Computed values

According to r²SCAN with HSE06 band edges, an interstitial H atom in tetragonal CuMg2GaSe4 (copper magnesium gallium selenide) (I-42m, No. 121) (remark: further charges may be stable) has a zero-phonon line (ZPL) for hole capture at q = -1 of 1.25 eV, a lattice relaxation energy for hole capture by the -1 charge state of 0.37 eV, a mean phonon energy E_ph for capture of a hole by the -1 charge state of 33 meV, a classical barrier height E_b for nonradiative h⁺ capture at q = -1 of 0.52 eV, an emission peak energy for radiative hole capture in charge state -1 of 0.88 eV and an emission bandwidth at 300 K for hole capture by a center of charge -1 of 0.35 eV.
According to r2SCAN, a (0 1 0) slab of monoclinic InAl2P3 (indium aluminum phosphide) (Cc, No. 9) (top layer InAlP, then P) has a Δz of surface In (positive away from the slab center) of -0.40 Å, a Δz of surface Al (positive away from the slab center) of -0.49 Å and a Δz of surface P (positive away from the slab center) of 0.16 Å.
According to r²SCAN+rVV10 with HSE06 band edges, interstitial Zr in CdI2-type zirconium diselenide (Δμ at the growth limit of lowest defect ΔH_f) (remark: further charges may be stable) has a defect formation enthalpy with the Fermi energy at midgap of -1.54 eV.
At the r²SCAN+rVV10 level, hole self-trapping in shcherbinaite (vanadium(V) oxide) shows a stabilisation energy of the self-trapped state of 0.38 eV, a level position above the VBM of 1.26 eV, a distortion energy E_dist of 0.88 eV and a hopping energy barrier E_hop of 0.16 eV.
At the r²SCAN with HSE06 band edges level, O vacancy in HfTiO4 (P-1) (site 2i at 0.29 0.04 0.38) (remark: further charges may be stable) shows a transition level ε(2+/+) measured from the VBM of 3.44 eV, a transition level ε(2+/+) measured down from the CBM of 1.48 eV, a transition level ε(+/0) measured from the VBM of 3.70 eV and a transition level ε(+/0) measured down from the CBM of 1.21 eV.
At the PBE0 level, a defect pair of La incorporated on the Hf sublattice and S incorporated on the O sublattice in baddeleyite-type hafnia (remark: a level of La_Hf–S_O may be missing) shows a binding energy of the complex ((La_Hf–S_O) (q = +1) formed from La_Hf (q = -1) + S_O (q = +2), > 0 is attractive) of 0.99 eV and a binding energy of the complex ((La_Hf–S_O) (q = -1) formed from La_Hf (q = -1) + S_O (q = 0), > 0 is attractive) of 0.44 eV.
According to HSE06, a defect pair of Ga incorporated on the Sn sublattice and Na incorporated on the Sn sublattice in romarchite (stannous oxide) has a binding energy of the complex ((Ga_Sn–Na_Sn) (q = 0) formed from Ga_Sn (q = +1) + Na_Sn (q = -1), > 0 is attractive) of 0.35 eV and a binding energy of the complex ((Ga_Sn–Na_Sn) (q = -2) formed from Ga_Sn (q = -1) + Na_Sn (q = -1), > 0 is attractive) of -0.09 eV.
At the r²SCAN+rVV10 with HSE06 band edges level, Mn incorporated on the Ga sublattice in tetragonal Ag2InGaSe4 (silver indium gallium selenide) (I-4, No. 82) (remark: further charges may be stable) shows an unpaired electron number in the q = 0 state of 4 and an unpaired electron number in the q = -1 state of 5.
At the HSE06 level, an interstitial Ru atom in cubic scandia (remark: further charges may be stable) shows an emission bandwidth at 300 K for hole capture by a center of charge +1 of 0.77 eV.
At the r²SCAN+rVV10 with HSE06 band edges level, interstitial S in 1T-hafnium disulphide (Δμ at the growth limit of lowest defect ΔH_f) shows a defect formation enthalpy with the Fermi energy at midgap of 1.53 eV.
At the r²SCAN+rVV10 level, hole self-trapping in orthorhombic HgZn3Te4 (mercury zinc telluride) (Pmn21, No. 31) (remark: no self-trapped carrier was found) shows a stabilisation energy of the self-trapped state of 0.00 eV.
According to HSE06, the olivine-type HoNaGeO4 (1 0 1) surface (top layer a half-occupied layer of Na, then 3 O, from the bulk band edges) (remark: 4f levels left out) has an E_vac − E_CBM of 0.8 eV.
Experiment gives USbTe (P4/nmm) a saturation moment per atom of 0.64 μB (5 K, spontaneous moment from easy-axis magnetisation). At the r²SCAN+rVV10 level, tetragonal USbTe (P4/nmm, No. 129) shows a magnetization M of 0.9 μB per atom.
According to r²SCAN+rVV10 with HSE06 band edges, a S vacancy in orthorhombic GeAsS (Pnna, No. 52) (remark: further charges may be stable) has an emission bandwidth at 300 K for hole capture by a center of charge -1 of 0.26 eV.
At the r²SCAN with HSE06 band edges level, N on Si's site in orthorhombic Sr2Si (Pnma) shows a zero-phonon line (ZPL) for hole capture at q = 0 of 0.64 eV, a lattice relaxation energy for hole capture by the 0 charge state of 0.26 eV, a mean phonon energy E_ph for capture of a hole by the 0 charge state of 26 meV, a HR factor S, lower limit (h⁺ capture, charge state 0) of 10.1, a classical barrier height E_b for nonradiative h⁺ capture at q = 0 of 0.14 eV and an emission peak energy for radiative hole capture in charge state 0 of 0.38 eV.
At the HSE06 level, the monoclinic SrXe3F18P2 (1 0 0) surface (C2/m, No. 12) (top layer 3 F, then F, 2 Xe, F, 2 Xe, F (out of 3 F) and F, from the bulk band edges) shows an E_vac − E_VBM of 9.7 eV.